Cs2Au2TeSe (Amm2), 1 + 1 superlattice by PBEsol -> mh* (harmonic average over directions) 0.673 m₀
AgCuPd₃Sb (Pmmm), (1+1) SL by PBEsol -> ΔHf -0.23 eV per atom
Pd₆SeS (C2/m), (2+2) SL by r²SCAN -> V/N 16.3 Å³/atom
β-CuCNS (R3m) by HSE06 -> mh* (harmonic average over directions) 0.685 m₀
PtSe₂ (platinum diselenide) (Pa3̄) by PBEsol -> V/N 19.3 Å³/atom; vs experimental value: PtSe2 (P-3m1): volume = 20.18 Å³/atom (diffraction)
HgZnCdMgSe₄ (Pmm2), (1+1) SL by r²SCAN -> mh* (harmonic average over directions) 0.289 m₀
RhCsS₂ (R3̄m) by SOGGA (remark: doubtful: it includes the strain energy of another functional's geometry) -> ΔHf -0.75 eV per atom
Pd2NiPtSi2 (P-4m2), 1 + 1 superlattice by r²SCAN -> calculated E_gap 0.00 eV